DFT results

crystal; symmetry; functional; computed band gap [eV]; measured
trigonal AgI; P3m1; r²SCAN; 1.66; AgI (phase not stated): band gap 2.8 eV (direct)
rhombohedral TlBa₂TaO₆; R-3; DD-r²SCANH with spin-orbit coupling; 4.41; -
rhombohedral NaVO₃; R3c; HSE06; 3.48; NaVO3 (C2/c): band gap 3.1 eV (powder, 295 K, diffuse reflectance)
tetragonal PbIF; P4/nmm; an optimally tuned hybrid with spin-orbit coupling; 2.86; -
Sn2SiSe4; Pc; r²SCANh; 1.43; -
GaGeSbO6; P42nm; HSE06; 3.35; -
orthorhombic RbTiO₂(OH); Ama2; r²SCAN; 4.03; -
monoclinic SrB₂Se₂S₂; Cc; HSE06; 2.90; -
rhombohedral BiZnF₆; R-3; r²SCAN+rVV10; 0.00; -
orthorhombic SnGeSe₂; Pmc2₁; HSE06; 1.13; -
rhombohedral KHf₃Bi₅; R3m; r²SCAN+rVV10; 0.00; -
monoclinic Cs₂SrGeO₄; P2₁/m; HSE06; 4.98; -